Computed values

crystal & symmetry & system & expt. & theory & result \\
\hline
cubic SrZrIrAl & F$\bar{4}$3m, No. 216 & - & - & MACE-MPA-0 (machine-learned potential) & bulk modulus B$_{0}$ 126 GPa \\
VWO4 & Pmc21 & - & - & PBEsol+U & net spin moment 0.34 μB/atom \\
Zr3S3Se2Te & P3m1 & -0.8% biaxial strain in the (0001) plane & - & GFN1-xTB (tight binding) & density of states within about 0.2 eV of the Fermi energy 0.541 states/eV per atom \\
orthorhombic MnFe$_{5}$GeGa & Amm2, No. 38 & - & - & PBEsol & density of states within about 0.2 eV of the Fermi energy 0.854 states/eV per atom; DOS spin polarization near E$_{F}$ 13.22 %; largest atomic spin magnetic moment 2.155 μB \\
tetragonal AgAlGeO$_{4}$ & I$\bar{4}$, No. 82 & - & - & HSE06 & computed min. direct gap 2.488 eV \\
rhombohedral Mn$_{2}$PdNiSb$_{2}$ & R3m, No. 160 & -1% equibiaxial strain in (0001) & - & PBEsol & density of states within about 0.2 eV of the Fermi energy 0.255 states/eV per atom; DOS spin polarization near E$_{F}$ 82.61 %; largest atomic spin magnetic moment 3.756 μB; strain energy 2.017 meV atom⁻¹; mean biaxial stress (tension positive) -1.830 GPa \\
tetragonal La$_{2}$Sn$_{2}$O$_{5}$Se$_{2}$ & I4/mmm, No. 139 & - & - & PBEsol & reflectance at 589 nm 23.63 %; 589 nm refractive index 2.769; extinction coefficient at 589 nm 0.546; 193 nm refractive index 2.115; extinction coefficient at 193 nm 1.811 \\
hexagonal tin monoselenide & P6$_{3}$/mmc, No. 194 & - & SnSe (Fm-3m): volume 27.27 Å³/atom (diffraction) & MACE-MPA-0 (machine-learned potential) & cell volume per atom 28.0 Å³/atom \\